compound & symmetry & functional & remark & result & experiment \\
\hline
NdMnReO6 & P21 & r2SCAN & 4f levels left out & calculated smallest valence-to-conduction band separation at the same k-point 0.98 eV & - \\
Na2WTcO6 & P21/c & r2SCAN+U & - & theoretical density 6.24 g/cc; energy relative to competing phases 31 meV/atom; density of states at the Fermi level 0.10 per eV per atom & - \\
Ba2SrMoO6 & R-3 & HSE06 & - & magnetic moment per atom 0.00 μB/atom & - \\
K2MgSiS4 & I-4 & HSE06 & - & calculated electronic band gap 4.64 eV & - \\
TcBr3 & Pmmn & r2SCAN+rVV10 & - & volume 27.2 Å^3/atom & volume 26.39 Å³/atom (149 K, diffraction) \\
LaFeNi4 & P6/mmm & r2SCAN & - & formation energy per atom -0.19 eV per atom & LaFeNi4 (CaCu5 type, P6/mmm): formation enthalpy -129.7 kJ/mol, or -0.224 eV/atom (298 K, calorimetry) \\
HfTi2Ni9 & R-3m & PBE & - & theoretical density 9.10 g/cc; energy relative to competing phases 17 meV/atom; cohesive energy (E_coh) 5.47 eV per atom; density of states at the Fermi level 0.27 per eV per atom & - \\
Mg5Pd3Bi & P63/mcm & PBE & - & volume 19.4 Å^3/atom & - \\
MnAlF5 & Cmcm & PBE & - & calculated smallest valence-to-conduction band separation at the same k-point 2.75 eV & - \\
CsMo2Cl7 & P21/m & r2SCAN & - & magnetic moment per atom 0.00 μB/atom & - \\
Tl2Fe2O3(OH)4·H2O & P1 & r2SCAN+U+rVV10 & - & formation energy per atom -1.11 eV per atom & - \\
AgNbO3 & Im-3 & r2SCAN & - & formation energy per atom -2.07 eV per atom & - \\
half-Heusler LiZnAs & F-43m & r2SCAN & - & theoretical density 4.86 g/cc; energy relative to competing phases 98 meV/atom; cohesive energy (E_coh) 2.50 eV per atom & density 4.58 g/cm³ (zincblende) \\
Mn4SnSe2 & I4/mmm & r2SCAN & - & calculated electronic band gap 0.79 eV & - \\
Ba2PbCeO6 & P21/c & r2SCAN & - & formation energy per atom -2.70 eV per atom & - \\
LiRhSe2 & P-3m1 & optB86b-vdW & - & formation energy per atom -0.74 eV per atom & - \\